{"formula": "Rb2CuAsCl6", "sg": "P-3m1", "xc": "PBE", "remark": "doubtful: it includes the strain energy of another functional's geometry", "enthalpy of formation [eV per atom]": -1.15}
{"formula": "TiSSe", "sg": "P3m1", "xc": "PBE+D3(BJ)", "enthalpy of formation [eV per atom]": -1.27}
{"formula": "PbSi2N4", "sg": "Cc", "xc": "PET-OMAD-S (machine-learned potential)", "enthalpy of formation [eV per atom]": -0.27}
{"formula": "AuSbS2", "sg": "R-3m", "xc": "PBE", "enthalpy of formation [eV per atom]": 0.02}
{"formula": "Au2Ni3Sn2", "sg": "C2/m", "xc": "PET-OMat-S (machine-learned potential)", "enthalpy of formation [eV per atom]": -0.04}
{"formula": "Rb3TaNb2O9", "sg": "Cm", "xc": "PBEsol", "enthalpy of formation [eV per atom]": -2.61}
{"formula": "GaAl2BP4", "sg": "Cm", "xc": "LDA", "remark": "doubtful: it includes the strain energy of another functional's geometry", "enthalpy of formation [eV per atom]": -0.34}
{"formula": "In5AlSb6", "sg": "Cm", "xc": "rSCAN", "remark": "doubtful: it includes the strain energy of another functional's geometry", "enthalpy of formation [eV per atom]": -0.24}
{"formula": "Pb4Cd2Se4TeS", "sg": "Amm2", "xc": "LDA", "remark": "doubtful: it includes the strain energy of another functional's geometry", "enthalpy of formation [eV per atom]": -0.42}
{"formula": "BiSbSe3", "sg": "R3m", "xc": "PBEsol+D3(BJ)", "enthalpy of formation [eV per atom]": -0.31}
{"formula": "Sr2TiNbO6", "sg": "Fm-3m", "xc": "PBEsol", "enthalpy of formation [eV per atom]": -3.15}
{"formula": "SnGeSi2O8", "sg": "Pmmm", "xc": "MACE-MPA-0+D3(BJ) (machine-learned potential)", "enthalpy of formation [eV per atom]": -2.25}
{"formula": "NbTi3Si4", "sg": "Pmmm", "xc": "PBE", "remark": "doubtful: it includes the strain energy of another functional's geometry", "enthalpy of formation [eV per atom]": -0.48}
{"formula": "TiGeO4", "sg": "Cmmm", "xc": "r2SCAN+D3(BJ)", "enthalpy of formation [eV per atom]": -2.60}
{"formula": "bismuth oxyselenide", "sg": "R-3m", "xc": "PBE+D3(BJ)", "enthalpy of formation [eV per atom]": -0.81, "expt.": "Bi2O2Se (I4/mmm): formation enthalpy -437.7 kJ/mol (298 K, temperature dependence of measured decomposition pressure)"}
{"formula": "Mg13Tm2Ni4Pb4", "sg": "I-42m", "xc": "PBE", "enthalpy of formation [eV per atom]": -0.06}
{"formula": "BiSbTe2", "sg": "P3m1", "xc": "PBEsol+D3(BJ)", "enthalpy of formation [eV per atom]": -0.16}
{"formula": "In4Ga3Sb6As", "sg": "R3m", "xc": "PBEsol", "enthalpy of formation [eV per atom]": -0.09}
{"formula": "WO2Se", "sg": "P4/mmm", "xc": "PBE", "enthalpy of formation [eV per atom]": -1.37}
{"formula": "ScInAlN3", "sg": "P3m1", "xc": "LDA", "enthalpy of formation [eV per atom]": -1.22}
{"formula": "La3Zn", "sg": "Pm-3m", "xc": "optB88-vdW", "enthalpy of formation [eV per atom]": -0.08}
{"formula": "PdCoGe2", "sg": "Pmn2_1", "xc": "PBEsol", "enthalpy of formation [eV per atom]": -0.36}
{"formula": "Pt3PdGe2Si2", "sg": "Pm", "xc": "PBE", "remark": "doubtful: it includes the strain energy of another functional's geometry", "enthalpy of formation [eV per atom]": -0.53}
{"formula": "CrAl3O6", "sg": "R3", "xc": "r²SCAN", "remark": "doubtful: it includes the strain energy of another functional's geometry", "enthalpy of formation [eV per atom]": -3.11}
{"formula": "Ta3WC4", "sg": "C2/m", "case": "C2/m order with 46% unlike pairs", "xc": "RPBE", "remark": "doubtful: it includes the strain energy of another functional's geometry", "enthalpy of formation [eV per atom]": -0.43}
{"formula": "TiNbSi4", "sg": "P2_1/m", "xc": "PET-MAD-S 1.6 (machine-learned potential)", "enthalpy of formation [eV per atom]": -0.50}
{"formula": "TaWNbP3", "sg": "P3m1", "xc": "PBE", "remark": "doubtful: it includes the strain energy of another functional's geometry", "enthalpy of formation [eV per atom]": -0.79}
{"formula": "LiHg", "sg": "P-6m2", "xc": "PET-OMat-S (machine-learned potential)", "enthalpy of formation [eV per atom]": -0.27, "expt.": "LiHg (Pm-3m): formation enthalpy -87 kJ/mol (291 K, thermochemical data quoted from Bichowsky and Rossini)"}
{"formula": "TaWC2", "sg": "P3m1", "xc": "PBE", "enthalpy of formation [eV per atom]": 0.26}
{"formula": "Pt2CdCoO4", "sg": "P2/m", "xc": "PBEsol", "enthalpy of formation [eV per atom]": -0.67}
{"formula": "NbPt3", "sg": "Pm-3m", "xc": "MACE-MPA-0 (machine-learned potential)", "enthalpy of formation [eV per atom]": -0.50}
{"formula": "Mg2AsI", "sg": "R3m", "xc": "LDA", "enthalpy of formation [eV per atom]": -0.70}